orthorhombic Au₈In₂PbSb₄Sn (space group No. 65) was studied in SG4, where its atomic volume equals 22.6 Å3/atom.
Within PBEsol, tetragonal CuFe₂Zr₃ (space group No. 123) is found to have an atomic volume of 15.8 Å3/atom.
rhombohedral B₂GaO₆Y (space group No. 148) was studied in r2SCAN, where its atomic volume equals 10.2 Å3/atom.
tetragonal LuScSi (space group No. 139) (-1% equibiaxial strain in (001)) was studied in PBEsol, where its atomic volume equals 20.7 Å3/atom.
Within PET-MAD-S 1.6 (machine-learned potential), triclinic GeO₆SiSn (space group No. 1) is found to have an atomic volume of 14.5 Å3/atom.
Within r2SCAN+D4, triclinic C₁₄H₁₂O₈S₄ (space group No. 2) (under uniaxial strain of -1% in the [001] direction) is found to have an atomic volume of 11.1 Å3/atom. In experiments on unstrained C14H12O8S4 (P-1), the volume is 11.43 Å³/atom (100 K, diffraction).
Within r2SCAN-L, Ru2B3 (space group P63/mmc) is found to have an atomic volume of 9.5 Å3/atom. When it is measured, the volume is 9.36 Å³/atom (diffraction).
orthorhombic Ba₆In₃MgZn₂ (space group No. 71) was studied in r2SCAN, where its atomic volume equals 37.5 Å3/atom.
hexagonal CuNdPb (space group No. 194) was studied in PBEsol (remark: not the ground state; doubtful), where its atomic volume equals 23.7 Å3/atom.
triclinic Cd₂HgSTe₄Zn₂ (space group No. 1) (ordered P1 structure with 67% unlike-atom pairs) was studied in HSE06, where its atomic volume equals 30.4 Å3/atom.
rhombohedral BiCsSSe (space group No. 160) (+0.8% equibiaxial strain in (0001)) was studied in HSE06, where its atomic volume equals 32.6 Å3/atom.
Within PBEsol, cubic RuZr₃ (space group No. 223) is found to have an atomic volume of 19.2 Å3/atom.
Within rVV10, monoclinic C₃H₉ClSi (space group No. 11) (remark: doubtful: two programs disagree under rVV10) is found to have an atomic volume of 10.7 Å3/atom. When C3H9ClSi (P21/m) is measured, the volume is 11.72 Å³/atom (157 K, diffraction).
Within r2SCAN, monoclinic Ni₂SiV (space group No. 11) is found to have an atomic volume of 11.4 Å3/atom.
orthorhombic Fe₃Mn₁₃ (space group No. 38) (-1.2% equibiaxial strain in (100)) was studied in r2SCAN (remark: doubtful: it relaxed to a cell whose proportions differ from the given one's by over 8%), where its atomic volume equals 14.2 Å3/atom.
Within rigid-ion Morse (force field), orthorhombic Ba₅O₁₄SrTi₄ (space group No. 38) is found to have an atomic volume of 14.1 Å3/atom.
cubic perovskite TlNiF3 (space group Pm-3m) (-1% biaxial strain in the (110) plane) was studied in PBEsol, where its atomic volume equals 13.2 Å3/atom.
InBr (space group Pm-3m) was studied in PBEsol, where its atomic volume equals 29.1 Å3/atom. In experiments on InBr (Cmcm), the volume is 32.67 Å³/atom (diffraction).
RhNi4 (space group I4/mmm) (-2% biaxial strain in the (001) plane) was studied in rVV10, where its atomic volume equals 11.7 Å3/atom.
trigonal HfMnO₉Sr₃Ti (space group No. 156) was studied in PBEsol, where its atomic volume equals 12.0 Å3/atom.
Within PBEsol, CdZnTe2 (space group Aem2) is found to have an atomic volume of 30.9 Å3/atom.
HgCd5S4Te2 (space group P3m1) was studied in AM05, where its atomic volume equals 28.5 Å3/atom.
orthorhombic AuCd₃Sr₄ (space group No. 25) was studied in HSE12, where its atomic volume equals 34.9 Å3/atom.
4H-CSi was studied in PBEsol, where its atomic volume equals 10.3 Å3/atom. In experiments on CSi (R3m), the volume is 10.36 Å³/atom (diffraction).
monoclinic BiLaRb₂S₄ (space group No. 10) (under 2 GPa pressure) was studied in HSE06, where its atomic volume equals 28.4 Å3/atom.
Within PET-OMat-S (machine-learned potential), orthorhombic B₄Hf₃ (space group No. 71) (under 10 GPa pressure) is found to have an atomic volume of 11.1 Å3/atom.
Within HSE06, Ni4CuSe8 (space group F-43m) (remark: doubtful: the cells may be in different spin or electronic states, so their differences needn't come from the stated change) is found to have an atomic volume of 19.1 Å3/atom.
Within PBEsol, Pb2ZrTiO6 (space group Pmm2) (-1.5% biaxial strain in the (001) plane) is found to have an atomic volume of 13.6 Å3/atom.
Within r2SCAN+D3(BJ), rhombohedral Ag₂Cl₆Hf (space group No. 148) is found to have an atomic volume of 23.9 Å3/atom.
cubic PbSe₃Zr (space group No. 221) was studied in LDA, where its atomic volume equals 26.9 Å3/atom.
trigonal AuBiCd₂Sn (space group No. 156) was studied in r2SCAN+rVV10, where its atomic volume equals 26.1 Å3/atom.
tetragonal AgH₄NSe₄W (space group No. 82) was studied in HSE06+D3, where its atomic volume equals 18.5 Å3/atom.